DFT results

HSE gives Ir7Ga (space group Fm-3m, #225) a theoretical VBM–CBM gap of 0.0 eV.
PET-OMAD-S (machine-learned potential) predicts that ZnInAlS4 (space group I-4, #82) has a VRH shear modulus G of 25.06 GPa, a Hill Young's modulus E_H of 62.67 GPa, a second-order elastic constant C11 of 61.24 GPa, a second-order elastic constant C12 of 36.64 GPa, a second-order elastic constant C13 of 29.39 GPa and a second-order elastic constant C33 of 63.41 GPa.
optB88-vdW predicts that TaNbPd2 (space group P4/mmm) has an E_form of -0.3 eV/atom.
GGA-PBEsol predicts that Ba2TeCl2 (space group P-3m1) has an ε_s of 9.
r²SCAN gives ordered CsCuTe0.75Se0.25 (space group Cm, #8) (-4.5% uniaxial strain along [100]) an E_strained − E_unstrained of 4.335 meV/atom and a stress along the uniaxial loading direction (positive for tension) of -0.722 GPa.
vdW-DF3-opt1 predicts that SrMgO2 (space group P3121, #152) has a m_e* of 0.39 m_e.
PET-OMAD-S (machine-learned potential) predicts that ZrTi2Ru3 (space group P4/mmm, #123) has an E_form of -0.7 eV/atom.
SevenNet-l3i5 (machine-learned potential) gives CsNa2CuO2 (space group I4/mmm) a bulk modulus B_0 of 33 GPa.
r²SCAN gives ordered Sn0.625Si0.375 (space group Pm, #6) a lowest zone-centre optic mode frequency (negative when imaginary) of 34.31 1/cm.
WC predicts that HfCo2Ga (space group Fm-3m, #225) has a magnetic moment per atom of 0.2 Bohr magnetons per atom. When it is measured, the saturation moment per atom is 0.135 μB (L2_1).
DD-RSH-CAM predicts that ordered Ga0.5Al0.5N (space group Pmc21, #26) (-3% biaxial strain in the (001) plane) has a theoretical minimum direct band gap of 5.181 eV.
GGA-PBEsol predicts that W2AlNi (space group Pmm2, #25) (on the lattice of W2IrNi) has a DOS near E_F (about ±0.2 eV) of 0.885 states/eV per atom, an average electron speed at the Fermi level of 2.689 10⁵ m/s, an unscreened plasma energy averaged over polarisation directions of 4.244 eV and a directionally averaged resistivity–mean free path product of 9.549 10⁻¹⁶ Ω m².
SCAN+rVV10 predicts that copper (Cu) has a DOS near E_F (about ±0.2 eV) of 0.282 states/eV per atom, an average electron speed at the Fermi level of 11.44 10⁵ m/s, an unscreened plasma energy averaged over polarisation directions of 9.353 eV and a directionally averaged resistivity–mean free path product of 6.469 10⁻¹⁶ Ω m². Experiment gives it a plasma energy of 9.3 eV (bulk, Drude parameter).
PBEsol+DMFT gives NbV2C2 (space group R-3m, #166) a max. long-lived d moment (PM state) of 0.125 μB, a largest instantaneous d-electron local moment of 1.769 μB and a quasiparticle mass enhancement of 1.200.
r²SCAN predicts that Ca6HfSe7S (space group I4mm) has an E_form of -2.2 eV/atom.
DFT-LDA gives PbSeS (space group Ima2, #46) an E_form of -0.4 eV/atom.
GW (G0W0@r2SCAN) gives Sr2AsI (space group R-3m, #166) (+3% uniaxial strain along [1-100], other dimensions held) a theoretical minimum direct band gap of 2.836 eV.
HSE06@PBE predicts that cubic CsCdCl3 (space group Pm-3m) (+4.5% biaxial strain in the (001) plane) has a theoretical VBM–CBM gap of 2.8 eV. When unstrained CsCdCl3 (P63/mmc) is measured, the optical gap is 4.75 eV (optical absorption).
TM gives ordered CdS0.75Se0.125Te0.125 (space group R3m, #160) a theoretical VBM–CBM gap of 0.0 eV.
HSE predicts that La5LuBi2O6 (space group Cm) has a theoretical VBM–CBM gap of 0.9 eV.
HSE predicts that InGa3P3As (space group R3m) (-1.5% biaxial strain in the (0001) plane, other dimensions held) has a theoretical minimum direct band gap of 1.263 eV, an E_strained − E_unstrained of 6.133 meV/atom and an average of the two in-plane principal stresses (tension taken as positive) of -3.038 GPa.
r2SCAN+D3(BJ)-ATM gives MgZnSc4O8 (space group R3m) an atomic volume of 12 Å³ per atom.
GGA-PBEsol predicts that La6BiSe12 (space group R-3, #148) has a lowest zone-centre optic mode frequency (negative when imaginary) of 41.87 1/cm.
PET-OMat-S (machine-learned potential) predicts that Cu2P (space group Fm-3m) has an E_form of -0.1 eV/atom.